Calculated properties

MgZn3Cl8 (Immm) was studied in PET-MAD-S 1.6+D3(BJ) (machine-learned potential), where its formation enthalpy equals -1.6 eV per atom. InGaAlP3 (Imm2) (-2% biaxial strain in the (001) plane) was studied in DFT-PBE, where its εs equals 12. YInGa2O6 (P-3m1) (+3% biaxial strain in the (0001) plane, other dimensions held) was studied in LAK, where its harmonic average of the effective mass of holes over crystal directions equals 2.041 m0. Within DFT-PBE, NiTi₂TaSi₄ (Pm, monoclinic) (remark: doubtful: the average over energy may be far from the value at the Fermi level itself, and can even change the other way) is found to have a D(E) averaged from about 0.2 eV below to about 0.2 eV above EF of 0.512 states/eV per atom. Within DFT-r2SCAN, Pd₆HfGe₃Si₃ (P-6m2, hexagonal) (remark: doubtful: it includes the strain energy of another functional's geometry) is found to have a formation enthalpy of -0.3 eV per atom. Ni₂SeO (P4/mmm, tetragonal) (at 5 GPa) was studied in LAK (remark: doubtful), where its magnetic moment per atom equals 0.9 μB per atom. Within MS2, cubic ZrO₂ is found to have a calculated energy gap of 3.8 eV. Measurements on it find a band gap of 5.8 eV (cubic fluorite, indirect). MnFePtPd (P4mm) was studied in DFT-PBEsol (remark: not the ground state), where its ρ_calc equals 12.35 g cm⁻³, its nearest-neighbor distance averaged over all atoms equals 2.657 Å, its lattice constant a equals 2.756 Å, its unit-cell edge length c equals 7.300 Å and its Pd-site bond length averaged over the 12 nearest neighbours equals 2.698 Å. Nb₃Ta₂P₅ (C2/m, monoclinic) was studied in SevenNet-l3i5 (machine-learned potential), where its formation enthalpy equals -0.7 eV per atom. Within DFT-PBEsol, Y3Sc4GaN8 (Pmmm) (+1% uniaxial strain along [100]) is found to have a strain energy of 1.235 meV atom⁻¹ and an axial stress under uniaxial loading (tensile positive) of 3.172 GPa. Within DFT (LDA), AlPAs2 (P-3m1) is found to have a formation enthalpy of 0.0 eV per atom. GeTi₂O₆ (C2, monoclinic) was studied in MACE-MPA-0+D3(BJ) (machine-learned potential), where its B0 equals 14 GPa. Within PW91, Ta₂Li₁₆N₈O (R-3, rhombohedral) is found to have a harmonic average of the effective mass of holes over crystal directions of 2.865 m0. Within DFT-PBEsol, WHfCN (P4/mmm) is found to have a ρ_calc of 14.78 g cm⁻³, a nearest-neighbor distance averaged over all atoms of 2.178 Å, a lattice constant a of 3.165 Å, a unit-cell edge length c of 4.356 Å and a W-site bond length averaged over the 6 nearest neighbours of 2.218 Å. Os3NiSb3As5 (Pm) (-1% biaxial strain in the (001) plane) was studied in PET-OMat-S (machine-learned potential), where its strain energy equals 3.097 meV atom⁻¹ and its direction-averaged in-plane stress σip (positive for tension) equals -2.691 GPa. TaVC₂ (P2/m, monoclinic) was studied in MACE-MPA-0 (machine-learned potential), where its GH equals 182.9 GPa, its Hill Young's modulus EH equals 457.1 GPa, its VRH Poisson's ratio equals 0.250, its longitudinal acoustic velocity (polycrystalline average) equals 7.257 km/s, its shear sound speed (polycrystalline) equals 4.191 km/s and its Debye temperature from elastic constants equals 638.7 K. Sn₃CdO₄ (Pmm2, orthorhombic) was studied in PBE+D3, where its V/N equals 19 Å3/atom. Within DFT-PBE, spinel Rh₂CoO₄ is found to have a calculated energy gap of 0.5 eV. Within PET-OMAD-S (machine-learned potential), LiNaSiH₆ (F-43m, cubic) (uniaxially strained by +1% along [111]) is found to have a V/N of 10 Å3/atom. Within GFN1-xTB (tight binding), ZrGeSi4N8 (Pm) (-2.4% biaxial strain in the (001) plane) is found to have a calculated direct gap Eg,dir of 1.841 eV. MoWSe₂Te₂ (P-6m2, hexagonal) was studied in optB88-vdW, where its harmonic average of the effective mass of holes over crystal directions equals 1.079 m0, its GH equals 27.88 GPa, its Hill Young's modulus EH equals 68.51 GPa, its C11 equals 145.1 GPa and its C12 equals 36.05 GPa. AgNb (Cmme, orthorhombic) was studied in SevenNet-l3i5 (machine-learned potential), where its V/N equals 18 Å3/atom. GaTlTeSe (Amm2, orthorhombic) was studied in MACE-MPA-0 (machine-learned potential), where its V/N equals 31 Å3/atom. GaAlIn₂Lu₂N₆ (Pm, monoclinic) was studied in DFT-PBE, where its Lu-site bond length averaged over the 6 nearest neighbours equals 2.316 Å. Within PBE+D3(BJ), TaInS₂Se₂ (Pm, monoclinic) is found to have a lattice constant a of 5.824 Å, a b-axis lattice constant of 3.615 Å, a unit-cell edge length c of 6.683 Å, a ρ_calc of 6.116 g cm⁻³, a nearest-neighbor distance averaged over all atoms of 2.524 Å and a conventional unit cell angle β of 92.28 °. Within PBE+D3, Bi₄PO₄Cl (C2/m, monoclinic) is found to have a V/N of 19 Å3/atom. Sc₃LuLa₄O₁₂ (P-1, triclinic) (+1.5% [010]/[100] shear strain) was studied in DFT-PBE, where its electron effective mass equals 1.38 m0. Within DFT-PBEsol, CsRbFe4As4 (Cmmm) (-3.6% biaxial strain in the (100) plane, other dimensions held) is found to have a magnetic moment per atom of 0.3 μB per atom. Pd₂Ru₃Ge₂Si₃ (Cmmm, orthorhombic) was studied in DFT-r2SCAN, where its D(E) averaged from about 0.2 eV below to about 0.2 eV above EF equals 0.286 states/eV per atom. AlIn₃O₆ (R3, rhombohedral) was studied in DFT-r2SCAN (remark: doubtful: it includes the strain energy of another functional's geometry), where its formation enthalpy equals -2.2 eV per atom. Within mBJ, MnO₂ (P4₂nm, tetragonal) is found to have a largest single-site spin moment (m_max) of 2.519 μB. In the lab, MnO2 (rutile, P42/mnm) shows an ordered moment of 2.34 μB (for Mn, neutron scattering). ZrHfGe₂O₈ (Pm, monoclinic) was studied in DFT-PBE, where its calculated energy gap equals 1.8 eV.